We ran PET-MAD-S 1.6+D3(BJ) (machine-learned potential) on tetragonal ordered ZnSe0.5Te0.5 (I-42d, no. 122) and found that its volume is 25.0 Å³/atom.
We ran r²SCAN+D3(BJ) on tetragonal In2 La4 O1 (I4/mmm, no. 139) and found that its volume is 29.8 Å³/atom.
When pyrite-type magnesium dioxide is calculated with SevenNet-l3i5 (machine-learned potential), the volume is 9.8 Å³/atom.
We ran PET-OMat-S (machine-learned potential) on tetragonal As1 Ba4 P3 Ru4 (I4mm, no. 107) and found that its volume is 28.3 Å³/atom.
We ran DFT-r2SCAN on rhombohedral I3 In1 K1 (R3, no. 146) and found that its volume is 44.9 Å³/atom.
Measurements on SrNbO3 (Pnma) find a volume of 13.07 Å³/atom (diffraction). When SrNbO3 (Pnma) is calculated with SevenNet-0 (machine-learned potential), the volume is 13.6 Å³/atom.
We ran DFT-PBEsol on AgCu6 (Immm) and found that its volume is 12.1 Å³/atom.
We ran r²SCAN+rVV10 on monoclinic Cu1 Fe2 Hf2 (C2/c, no. 15) and found that its volume is 14.9 Å³/atom.
When La4PtNiPd2 (Pmm2) is calculated with r²SCAN+rVV10, the volume is 24.4 Å³/atom.
When AuZnGe (F-43m) is calculated with DFT-PBEsol, the volume is 18.5 Å³/atom.
We ran MACE-MPA-0 (machine-learned potential) on tetragonal Au2 Ga1 Ti1 (P4/mmm, no. 123) and found that its volume is 17.1 Å³/atom.
When orthorhombic As1 C2 Mo6 P1 (Amm2, no. 38) is calculated with DFT-PBEsol, the volume is 13.0 Å³/atom.
When cubic Al4 Mn3 O12 Y1 (Im-3, no. 204) is calculated with DFT-PBEsol (remark: not the ground state), the volume is 9.2 Å³/atom.
When trigonal Ca3 Ga2 Sr3 Zn4 (P3m1, no. 156) is calculated with DFT-r2SCAN, the volume is 26.8 Å³/atom.
We ran SevenNet-0 (machine-learned potential) on orthorhombic Al4 Ca2 Pd5 Pt1 (Cmmm, no. 65) and found that its volume is 18.1 Å³/atom.
We ran PET-OMat-S (machine-learned potential) on monoclinic Al2 Co3 Nb4 Ru1 (C2, no. 5) and found that its volume is 15.1 Å³/atom.
When tetragonal C1 N1 Nb1 Ti1 (I41md, no. 109) is calculated with DFT-r2SCAN, the volume is 10.4 Å³/atom.
When orthorhombic B2 Co3 Ni1 (Fmm2, no. 42) is calculated with DFT-PBEsol, the volume is 8.4 Å³/atom.
We ran DFT-PBEsol on Co4Cu3NiP4 (I-42m) and found that its volume is 11.0 Å³/atom.
As measured, La2Ti2O7 (P21) has a volume of 12.65 Å³/atom (diffraction). When monoclinic lanthanum dititanate (C2/m, no. 12) is calculated with DFT-r2SCAN, the volume is 16.5 Å³/atom.
We ran MACE-MPA-0 (machine-learned potential) on tetragonal Ag1 Au1 Li1 O4 P1 (I-4, no. 82) and found that its volume is 13.0 Å³/atom.
When cubic Au1 Ga1 Zr1 (F-43m, no. 216) is calculated with DFT-PBEsol, the volume is 20.1 Å³/atom.
When monoclinic Au3 Ca1 Sn3 (P21/m, no. 11) is calculated with PET-OMAD-S (machine-learned potential) (remark: doubtful: it relaxed to a cell whose proportions differ from the given one's by over 8%), the volume is 22.7 Å³/atom.
We ran DFT-HSE06 on ScSbO4 (Cmmm) and found that its volume is 11.8 Å³/atom.
When MgAgCl3 (R-3) is calculated with DFT-r2SCAN, the volume is 22.3 Å³/atom.
We ran PET-MAD-S 1.6 (machine-learned potential) on orthorhombic Ag2 Au1 Cu5 In6 Sn2 (Fmm2, no. 42) and found that its volume is 19.0 Å³/atom.
When triclinic Fe1 Pd1 Pt3 (P-1, no. 2) is calculated with EAM (force field), the volume is 14.0 Å³/atom.
We ran DFT-PBEsol on monoclinic Ga1 P1 Sb1 Sr2 (P21/m, no. 11) and found that its volume is 29.1 Å³/atom.
When monoclinic Ba2 Eu1 Pd4 Sr1 Zn4 (C2/m, no. 12) is calculated with DFT-PBEsol, the volume is 23.7 Å³/atom.
We ran SevenNet-l3i5 (machine-learned potential) on orthorhombic B4 Fe2 Mn3 W1 (Amm2, no. 38) and found that its volume is 9.2 Å³/atom.
Measurements on Ba1 Cd1 O2 (Pnma) find a volume of 16.86 Å³/atom (diffraction). When orthorhombic Ba1 Cd1 O2 (Pnma, no. 62) is calculated with SevenNet-l3i5 (machine-learned potential), the volume is 17.7 Å³/atom.
We ran PET-OMat-S (machine-learned potential) on orthorhombic As3 Ga3 In1 Sb1 (Pmm2, no. 25) and found that its volume is 26.8 Å³/atom.